Computed values

[r2SCAN] BeHgS2 (Pmc21): volume = 19.4 A^3/atom
[WC] scheelite-type LuVO4: volume = 11.2 A^3/atom [observed: LuVO4 (I41/amd): volume = 12.80 Å³/atom (298 K, diffraction)]